RPBE run on VCoSi (space group Pnma, orthorhombic), (100) slab, thickness t = 11.8 Å (remark: doubtful: it includes the strain energy of another functional's geometry) finished: γ_surf = 3.04 J/m^2
HSE06@PBE run on In2AlSb3 (space group P3m1, trigonal), (11-20) slab, thickness t = 9.1 Å finished: E_vac − E_CBM = 3.70 eV
MACE-MPA-0 (machine-learned potential) run on AuAgIn (space group R3m, rhombohedral) finished: C44 = 21.04 GPa, VRH Poisson's ratio = 0.416, polycrystalline P-wave velocity = 2.607 km s⁻¹, transverse acoustic velocity v_T in polycrystalline form = 0.988 km s⁻¹, Θ_D (elastic) = 122.4 K
HSE06 run on ordered Sc0.75Al0.25N (space group Pmmm, orthorhombic), Al_Sc[0] (site 2 of 2), 32-atom supercell under +0.75% (100) biaxial strain ({110} of the parent cubic lattice) finished: calculated maximum gap around the Fermi energy = 1.496 eV, calculated E_gap (HOMO-LUMO) = 1.496 eV
PBE run on vacancy-ordered double perovskite K2PtBr6 (space group Fm-3m, cubic), (111) slab, thickness t = 18.3 Å finished: E_vac − E_CBM = 4.99 eV
SevenNet-0 (machine-learned potential) run on PdSi (space group P4/nmm, tetragonal) finished: volume = 14.4 Å³/atom; vs measured: PdSi (Pnma): volume = 14.51 Å³/atom (diffraction)
PBEsol run on RuIr3O8 (space group Cmmm, orthorhombic) finished: lattice parameter a = 6.333 Å, b = 6.335 Å, lattice parameter c = 6.298 Å, ρ = 10.59 g/cm³, average nearest-neighbor distance = 1.953 Å, minimum nearest-neighbour distance = 1.939 Å
PBE0 run on MnO2 (space group P42nm), P substituting for O, 1 in 24 finished: calculated maximum gap around the Fermi energy = 1.581 eV, calculated E_gap (HOMO-LUMO) = 1.581 eV, total spin moment per cell = 3 μ_B, maximum spin magnetic moment on a single atom = 3.164 μ_B; vs measured: undoped MnO2 (P42/mnm): band gap = 0.26 eV (powder)
PBE run on NaTl (space group Pm-3m, cubic), (110) slab, thickness t = 16.3 Å finished: γ_surf = 0.25 J/m^2
LDA run on TiNbO4 (space group Imm2, orthorhombic), (100) slab, thickness t = 7.8 Å (remark: doubtful: the average over energy may be far from the value at the Fermi level itself, and can even change the other way) finished: electronic density of states near the Fermi level (within about 0.2 eV) = 0.577 states/eV per atom
HSE06@PBE run on ordered CaTe0.75Se0.25 (space group Pm-3m, cubic) finished: calculated maximum gap around the Fermi energy = 2.460 eV, calculated E_gap (HOMO-LUMO) = 2.460 eV
PW91 run on Ga2AlP2As (space group P3m1, trigonal), (11-20) slab, thickness t = 7.8 Å (remark: doubtful: it includes the strain energy of another functional's geometry) finished: γ_surf = 0.75 J/m^2
PBE run on TaTi3Si3Ge (space group Pmm2, orthorhombic), Si_Ti[0] (site 3 of 3), supercell size: 32 atoms finished: electronic density of states near the Fermi level (within about 0.4 eV) = 0.571 states/eV per atom
PBE run on ZrN (space group P63/mmc, hexagonal), (10-10) slab, thickness t = 8.2 Å finished: workfunction = 4.06 eV; vs measured: ZrN (Fm-3m): work function = 3.9 eV
r2SCAN run on Ru7B3 (space group P63mc, hexagonal), C_B, 8.33% C doping finished: electronic density of states near the Fermi level (within about 0.4 eV) = 0.816 states/eV per atom
PBE0@PBE run on wurtzite GaAs (space group P63mc, hexagonal), (11-20) slab, thickness t = 10.2 Å finished: VBM depth below vacuum = 5.82 eV; vs measured: GaAs (F-43m): ionisation energy = 5.5 eV (photoemission threshold)
r2SCAN run on Si6Ge3CSn2 (space group Cm) finished: ρ = 4.184 g/cm³, average nearest-neighbor distance = 2.284 Å, lattice parameter a = 17.00 Å, b = 3.897 Å, lattice parameter c = 7.822 Å, lattice parameter β (conventional cell) = 103.1 degrees
LDA (VWN) run on CdI2-type NiO2, sheet, 1-layer finished: calculated minimum direct energy gap = 1.401 eV
vdW-DF-cx run on RuCuAl4 (space group I422, tetragonal), (100) slab, thickness t = 9.0 Å finished: workfunction = 4.41 eV
r2SCAN run on Zr2N2ClBr (space group R3m, rhombohedral), sheet, 2-layer stack (remark: doubtful) finished: VBM depth below vacuum = 6.85 eV
r2SCAN run on Cd2ZnHgTe4 (space group Cm) finished: transverse acoustic velocity v_T in polycrystalline form = 1.606 km s⁻¹, Θ_D (elastic) = 166.3 K
vdW-DF2 run on B2CTe (space group P3m1, trigonal), sheet, 1-layer (remark: doubtful: differences from other cells or methods may come from unequal k-meshes, smearings or other settings) finished: electronic density of states near the Fermi level (within about 0.2 eV) = 0.245 states/eV per atom
HSE06@PBE run on gamma-InSe (space group R3m), sheet, 1 layer finished: VBM depth below vacuum = 6.44 eV
PBEsol run on ordered Ge0.75Si0.25 (space group C2/m, monoclinic), (100) slab, film thickness: 19.5 Å, termination: H finished: calculated minimum direct energy gap = 0.553 eV